First-principles data

Compound, Space group, Case, Theory, Remark, Result, expt.
MgCd2HgSSe3, "Pm, No. 6", -, MACE-MPA-0 (machine-learned potential), -, E_form -0.7 eV/atom, -
BeZnSi2Sb4, "I-4, No. 82", -, PBEsol, -, E_form 0.1 eV/atom, -
Mg2CdSc6Zn3, "Cmmm, No. 65", -, r2SCAN, -, density of states within about 0.4 eV of the Fermi energy 0.809 states/eV per atom; highest zone-center phonon frequency of the computed cell 267.4 cm⁻¹; enthalpy of mixing ΔH_mix from the P4/mmm end members MgSc2Zn and CdSc2Zn -2.837 meV/atom, -
InB2NSb2, Cm, -, HSE06, -, E_form 0.2 eV/atom, -
hexagonal LiO, P63/mmc, +2% biaxial strain in the (11-20) plane, PET-OMat-S+D3(BJ) (machine-learned potential), -, cell volume per atom 8 Å³/atom, unstrained LiO (P63/mmc): volume = 8.37 Å³/atom (diffraction)
Nb3Mo3AgAl, "Pmm2, No. 25", -, r2SCAN, -, cell volume per atom 17 Å³/atom, -
CdZn3O4, P-4m2, -, MS2, -, E_form -1.2 eV/atom, -
WHfNbO6, P312, -, PET-OMat-S (machine-learned potential), without LO-TO splitting, ω_max(Γ) 697 cm⁻¹, -
Li2TiF6, "P-31m, No. 162", -, r2SCAN, -, lattice constant a 4.856 Å; unit-cell parameter c 4.429 Å; volumetric mass density 3.227 g cm⁻³; ⟨d_NN⟩ 1.908 Å; d_min(Li–first shell) 2.009 Å; distance from Li to its farthest first-shell neighbor 2.009 Å, "a = 4.88, c = 4.55 Å (Li2ZrF6 type, high-pressure phase)"
Pt3Au2, "P-3m1, No. 164", -, MS0, -, density of states within about 0.2 eV of the Fermi energy 0.888 states/eV per atom, -
BaCaTe2, "P4/mmm, No. 123", -, PBEsol, doubtful: two programs disagree under PBEsol, "κ_l,avg (300 K) 2.644 W/(m K); κ_L (⊥ c, 300 K) 2.780 W/(m K); c-axis component of the lattice thermal conductivity tensor at 300 K 2.373 W/(m K); orientation-averaged phonon thermal conductivity at 300 K for isotopically pure material 2.659 W/(m K)", -
RbMgP3O6, "R3, No. 146", -, HSE06, -, calculated E_g (direct) 5.468 eV, -
NbAgNi4, "F-43m, No. 216", -, MACE-MPA-0 (machine-learned potential), -, bulk modulus 208 GPa, -
zircon-type CaCrO4, -, at 10 GPa, B3LYP, -, calculated VBM–CBM gap 3.9 eV, -
Zr2MoRh, "P4/mmm, No. 123", on the lattice of Zr2MoAg, mBEEF, -, calculated VBM–CBM gap 0.0 eV, -
Hf2Pd3Ag, "P4mm, No. 99", +0.5% uniaxial strain along [001], MS2, -, density of states within about 0.2 eV of the Fermi energy 0.377 states/eV per atom, -
GdGaO3, "R-3c, No. 167", on the lattice of GdAlO3, LDA+U, -, net magnetization 1.4 μB per atom, -
Rb4Li2BiSb, Amm2, -3% uniaxial strain along [001], r2SCAN, -, "ΔE vs. the undeformed cell 1.922 meV/atom; uniaxial stress (+ tensile, − compressive) -0.497 GPa", -
BiSbSeTe2, "P2/m, No. 10", +0.75% uniaxial strain along [010], r2SCAN+D3(BJ), without LO-TO splitting, ω_max(Γ) 171 cm⁻¹, -
Mg3HgS4, "Cmmm, No. 65", -, AK13, -, average electron effective mass 0.31 m_e, -
SnPbGe2, Pmc21, -, r2SCAN, -, bulk modulus 48 GPa, -
AgInAt4, I-4, "+1.6% biaxial strain in the (001) plane, other dimensions held", PBEsol, -, calculated VBM–CBM gap 1.1 eV, -
Pb2Sn2S3Se, R-3m, -3% uniaxial strain along [0001], r2SCAN+rVV10, -, "ΔE vs. the undeformed cell 3.802 meV/atom; uniaxial stress (+ tensile, − compressive) -1.516 GPa", -
NaGaAs, "C2/m, No. 12", -, PBEsol, without LO-TO splitting, ω_max(Γ) 256 cm⁻¹, -
PtPdSn4, "P4/mmm, No. 123", -, HISS, -, cell volume per atom 22 Å³/atom, -
Y2ZrO3, I4/mmm, on the lattice of Y2ZrN3, PBEsol, -, lowest zone-center optical phonon frequency (negative if imaginary) 118.9 cm⁻¹, -
VRuIr2O8, "Immm, No. 71", -, LDA+U, -, net magnetization 0.1 μB per atom, -
α-GeSe, -, -, LDA, -, lowest zone-center optical phonon frequency (negative if imaginary) 31.56 cm⁻¹, -
In4Ga2N3As3, "P3m1, No. 156", -, r2SCAN, -, cell volume per atom 20 Å³/atom, -
Lu2C3N6, "R32, No. 155", -, r2SCAN, -, total (electronic + ionic) dielectric constant 9, -
La2HfZrN2O4, "C2, No. 5", -, HISS, doubtful: it includes the strain energy of another functional's geometry, enthalpy of mixing ΔH_mix from the I212121 end members LaHfNO2 and LaZrNO2 -0.033 meV/atom, -
PtSe, "R3m, No. 160", +3% biaxial strain in the (0001) plane, r2SCAN, -, lowest zone-center optical phonon frequency (negative if imaginary) 73.87 cm⁻¹, -